Simulation summary

[DFT-r2SCAN] YGaSi2 in No. 123: ρ_calc = 4.869 g/cm^3, avg. NN distance rNN = 2.951 Å, lattice constant a = 4.208 Å, length of lattice vector c = 4.137 Å, mean Si–neighbor distance (12 nearest neighbors) = 2.959 Å
[DFT-HSE06] Tl2Ag2SeS in No. 11, 2 + 2 superlattice: ρ_calc = 7.970 g/cm^3, avg. NN distance rNN = 2.864 Å, lattice constant a = 8.365 Å, unit-cell edge length b = 4.279 Å, length of lattice vector c = 8.564 Å, ∠(a, c) of the conventional cell = 90.92 degrees
[DFT-r2SCAN] VAgAu in No. 12, 2 + 2 superlattice: ρ_calc = 12.05 g/cm^3, avg. NN distance rNN = 2.495 Å, lattice constant a = 4.958 Å, unit-cell edge length b = 8.472 Å, length of lattice vector c = 9.427 Å, ∠(a, c) of the conventional cell = 97.93 degrees
[DFT-r2SCAN] TaVIr2 in P4/mmm, 4 + 4 superlattice: ρ_calc = 17.29 g/cm^3, avg. NN distance rNN = 2.712 Å, lattice constant a = 2.815 Å, length of lattice vector c = 29.88 Å, mean V–neighbor distance (12 nearest neighbors) = 2.710 Å, mean Ta–neighbor distance (12 nearest neighbors) = 2.807 Å
[DFT-r2SCAN] AgAuIn4 in No. 127, 2 + 2 superlattice: ρ_calc = 9.484 g/cm^3, avg. NN distance rNN = 2.906 Å, lattice constant a = 6.872 Å, length of lattice vector c = 11.33 Å, mean Ag–neighbor distance (10 nearest neighbors) = 2.935 Å, mean Au–neighbor distance (10 nearest neighbors) = 2.939 Å
[DFT-r2SCAN] HfZrGa2Sn4 in No. 67, 2 + 2 superlattice: ρ_calc = 8.546 g/cm^3, avg. NN distance rNN = 3.004 Å, lattice constant a = 6.039 Å, unit-cell edge length b = 9.350 Å, length of lattice vector c = 12.17 Å, mean Zr–neighbor distance (12 nearest neighbors) = 3.129 Å
[DFT-r2SCAN] yttrium disulfide in No. 71: ρ_calc = 3.731 g/cm^3, avg. NN distance rNN = 2.481 Å, lattice constant a = 3.948 Å, unit-cell edge length b = 5.392 Å, length of lattice vector c = 12.79 Å, nearest-neighbor distance averaged over S atoms = 2.388 Å; vs measured: YS2 (phase not stated): density 4.35 g/cm³ (x-ray)
[DFT-r2SCAN] SrFeO2 in No. 63: ρ_calc = 4.870 g/cm^3, avg. NN distance rNN = 2.092 Å, lattice constant a = 3.624 Å, unit-cell edge length b = 16.63 Å, length of lattice vector c = 3.970 Å, mean Fe–neighbor distance (4 nearest neighbors) = 1.984 Å
[DFT-PBEsol] LaCeCu2Si2 in P-3m1, 1 + 1 superlattice: ρ_calc = 6.455 g/cm^3, avg. NN distance rNN = 2.630 Å, lattice constant a = 4.136 Å, length of lattice vector c = 8.029 Å, mean Ce–neighbor distance (12 nearest neighbors) = 3.049 Å, mean La–neighbor distance (12 nearest neighbors) = 3.192 Å
[DFT-r2SCAN] VCoNiSi3 in No. 160: ρ_calc = 5.401 g/cm^3, avg. NN distance rNN = 2.316 Å, lattice constant a = 3.777 Å, length of lattice vector c = 18.88 Å, mean V–neighbor distance (10 nearest neighbors) = 2.542 Å
[DFT-HSE06] SrZnPF in No. 129: ρ_calc = 4.577 g/cm^3, avg. NN distance rNN = 2.482 Å, lattice constant a = 4.034 Å, length of lattice vector c = 9.053 Å, mean Zn–neighbor distance (4 nearest neighbors) = 2.488 Å; vs measured: a = 4.032 Å
[DFT-r2SCAN] Fe2Co4AlGa in No. 123, 1 + 1 superlattice: ρ_calc = 8.127 g/cm^3, avg. NN distance rNN = 2.450 Å, lattice constant a = 4.000 Å, length of lattice vector c = 5.672 Å, mean Ga–neighbor distance (8 nearest neighbors) = 2.455 Å, mean Al–neighbor distance (8 nearest neighbors) = 2.449 Å
[DFT-PBEsol] W8CoNi in No. 85, 2 + 2 superlattice: ρ_calc = 17.78 g/cm^3, avg. NN distance rNN = 2.657 Å, lattice constant a = 6.839 Å, length of lattice vector c = 6.344 Å, mean Ni–neighbor distance (8 nearest neighbors) = 2.674 Å, mean Co–neighbor distance (8 nearest neighbors) = 2.669 Å
[DFT-r2SCAN] CdHgTe2 in No. 156, 1 + 1 superlattice: ρ_calc = 6.654 g/cm^3, avg. NN distance rNN = 2.842 Å, lattice constant a = 4.640 Å, length of lattice vector c = 7.606 Å, mean Cd–neighbor distance (4 nearest neighbors) = 2.842 Å, mean Hg–neighbor distance (4 nearest neighbors) = 2.848 Å
[DFT-PBEsol] BaSrMg4Cu2In2 in No. 99, 2 + 2 superlattice: ρ_calc = 4.463 g/cm^3, avg. NN distance rNN = 2.848 Å, lattice constant a = 4.549 Å, length of lattice vector c = 24.42 Å, mean Ba–neighbor distance (16 nearest neighbors) = 3.674 Å, mean Sr–neighbor distance (16 nearest neighbors) = 3.613 Å
[DFT-r2SCAN] TiWRu6Al4 in No. 51, 2 + 2 superlattice: ρ_calc = 9.492 g/cm^3, avg. NN distance rNN = 2.585 Å, lattice constant a = 4.279 Å, unit-cell edge length b = 3.042 Å, length of lattice vector c = 25.43 Å, mean Ti–neighbor distance (8 nearest neighbors) = 2.631 Å
[DFT-HSE06] CuBSeS in No. 24, 1 + 1 superlattice: ρ_calc = 4.968 g/cm^3, avg. NN distance rNN = 2.068 Å, lattice constant a = 5.072 Å, unit-cell edge length b = 5.283 Å, length of lattice vector c = 9.249 Å, mean Se–neighbor distance (2 nearest neighbors) = 2.076 Å
[DFT-r2SCAN] Sc3CuPt in No. 10, 1 + 1 superlattice: ρ_calc = 6.522 g/cm^3, avg. NN distance rNN = 2.759 Å, lattice constant a = 5.602 Å, unit-cell edge length b = 4.529 Å, length of lattice vector c = 7.897 Å, ∠(a, c) of the conventional cell = 90.04 degrees
[DFT-r2SCAN] TiRhCu2Ni2 in Imm2, 1 + 1 superlattice: ρ_calc = 9.023 g/cm^3, avg. NN distance rNN = 2.459 Å, lattice constant a = 4.658 Å, unit-cell edge length b = 4.717 Å, length of lattice vector c = 6.622 Å, mean Cu–neighbor distance (6 nearest neighbors) = 2.338 Å
[DFT-r2SCAN] CuHg2BSe4 in No. 82: ρ_calc = 7.302 g/cm^3, avg. NN distance rNN = 2.277 Å, lattice constant a = 5.780 Å, length of lattice vector c = 10.77 Å, nearest-neighbor distance averaged over Se atoms = 2.082 Å
[DFT-PBEsol] KAgBr2 in Pmmm, 3 + 3 superlattice: ρ_calc = 4.493 g/cm^3, avg. NN distance rNN = 2.914 Å, lattice constant a = 4.204 Å, unit-cell edge length b = 6.236 Å, length of lattice vector c = 12.97 Å, mean K–neighbor distance (6 nearest neighbors) = 3.189 Å
[DFT-PBEsol] MgFePdPt in No. 47, 1 + 1 superlattice: ρ_calc = 11.00 g/cm^3, avg. NN distance rNN = 2.666 Å, lattice constant a = 3.555 Å, unit-cell edge length b = 5.645 Å, length of lattice vector c = 5.741 Å, mean Pt–neighbor distance (12 nearest neighbors) = 2.736 Å
[DFT-PBEsol] cubic Laves phase LaOs2: ρ_calc = 15.35 g/cm^3, avg. NN distance rNN = 2.864 Å, lattice constant a = 7.660 Å, mean La–neighbor distance (16 nearest neighbors) = 3.211 Å; vs measured: a = 7.737 Å (C15)
[DFT-r2SCAN] HfScRu in No. 51, 2 + 2 superlattice: ρ_calc = 9.506 g/cm^3, avg. NN distance rNN = 2.794 Å, lattice constant a = 4.586 Å, unit-cell edge length b = 10.75 Å, length of lattice vector c = 9.203 Å, mean Hf–neighbor distance (8 nearest neighbors) = 2.950 Å
[DFT-r2SCAN] Bi2TaNbO8 in No. 2, 2 + 2 superlattice: ρ_calc = 8.524 g/cm^3, avg. NN distance rNN = 2.003 Å, lattice constant a = 5.273 Å, unit-cell edge length b = 5.652 Å, length of lattice vector c = 10.78 Å, mean Ta–neighbor distance (6 nearest neighbors) = 2.013 Å
[DFT-PBEsol] Pb2Mg2Sn2Te3Se3 in No. 6, 1 + 1 superlattice: ρ_calc = 6.477 g/cm^3, avg. NN distance rNN = 2.870 Å, lattice constant a = 7.503 Å, unit-cell edge length b = 4.259 Å, length of lattice vector c = 10.59 Å, ∠(a, c) of the conventional cell = 90.82 degrees
[DFT-r2SCAN] Mo2FeCoIr4 in No. 47, 1 + 1 superlattice: ρ_calc = 16.56 g/cm^3, avg. NN distance rNN = 2.661 Å, lattice constant a = 3.752 Å, unit-cell edge length b = 3.789 Å, length of lattice vector c = 7.585 Å, mean Fe–neighbor distance (12 nearest neighbors) = 2.666 Å
[DFT-r2SCAN] Hf4V in No. 12: ρ_calc = 12.12 g/cm^3, avg. NN distance rNN = 2.803 Å, lattice constant a = 14.12 Å, unit-cell edge length b = 4.848 Å, length of lattice vector c = 3.136 Å, ∠(a, c) of the conventional cell = 102.5 degrees
[DFT-r2SCAN] Sc2BiSb in No. 156, 2 + 2 superlattice: ρ_calc = 6.561 g/cm^3, avg. NN distance rNN = 2.972 Å, lattice constant a = 4.209 Å, length of lattice vector c = 13.88 Å, mean Sb–neighbor distance (6 nearest neighbors) = 2.964 Å, mean Bi–neighbor distance (6 nearest neighbors) = 3.008 Å
[DFT-r2SCAN] HfZrRh2Pd2Ag2 in Pmmm, 1 + 1 superlattice: ρ_calc = 11.62 g/cm^3, avg. NN distance rNN = 2.741 Å, lattice constant a = 4.047 Å, unit-cell edge length b = 4.297 Å, length of lattice vector c = 7.429 Å, mean Zr–neighbor distance (12 nearest neighbors) = 2.853 Å
[DFT-r2SCAN] ZrAuGa in No. 194: ρ_calc = 10.91 g/cm^3, avg. NN distance rNN = 2.725 Å, lattice constant a = 4.462 Å, length of lattice vector c = 6.321 Å, mean Au–neighbor distance (11 nearest neighbors) = 2.926 Å
[DFT-r2SCAN] TiCo2CuGa2 in Amm2: ρ_calc = 8.209 g/cm^3, avg. NN distance rNN = 2.474 Å, lattice constant a = 2.989 Å, unit-cell edge length b = 4.058 Å, length of lattice vector c = 12.30 Å, mean Ga–neighbor distance (14 nearest neighbors) = 2.701 Å